Simulation summary

compound  symmetry  case  method  remark  result  observed
BN  -  freestanding sheet  GGA-PBE  -  in-plane ⟨Y_2D⟩ 275.4 N/m  -
trigonal WMoS2Te2  P3m1  As substitutional on Te (AsTe) (next to 3 W), 1 of 8 replaced  PBE+D3(BJ)  -  lattice parameter a 3.312 angstrom; c-axis length 12.60 angstrom; average nearest-neighbor distance at the 3-coordinate dopant site 2.569 angstrom; relative change in volume per atom -1.398 %  -
RuNiGeSi  P21  (001) surface, 9.4 Å film  GGA-PBE  doubtful: it includes the strain energy of another functional's geometry  surface energy per unit area 1.64 J/m^2  -
orthorhombic In2GaAsSb2  Imm2  -  PBE+D3  doubtful: it includes the strain energy of another functional's geometry  E_form -0.16 eV per atom  -
hexagonal-diamond Ge  P63/mmc  (11-20) surface, 8.1 Å film, hydrogen-capped  HSE  -  ionisation energy 5.06 eV  -
trigonal HfZrS4  P-3m1  As substitutional on S (AsS) (next to 3 Hf), (0001)-oriented, in-plane biaxial strain of +1.5%, 1 of 16 sites doped  HSE  -  calculated largest spacing between adjacent energy levels near the Fermi level 0.621 eV; calculated occupied-unoccupied gap 0.000 eV  -
trigonal MgZnO2(11-20) surface  P3m1  6.5 Å slab  HSE  -  calculated minimum vertical band gap 3.891 eV  MgZnO2 (alloy, P63mc): band gap 4.5 eV (film)
tetragonal TiNiCuZn  P4mm  -  PET-OMat-S (machine-learned potential)  -  E_form -0.23 eV per atom  -